DFT-HSE06 predicts that orthorhombic Ca2In (space group Cmcm, No. 63) (at 3 GPa) has a volume of 29.8 Å³ per atom. When Ca2In (Pnma) at ambient pressure is measured, the volume is 32.53 Å³/atom (diffraction).
DFT-PBEsol predicts that Fe5Ni4Si3 (space group Imm2) has a volume of 10.8 Å³ per atom.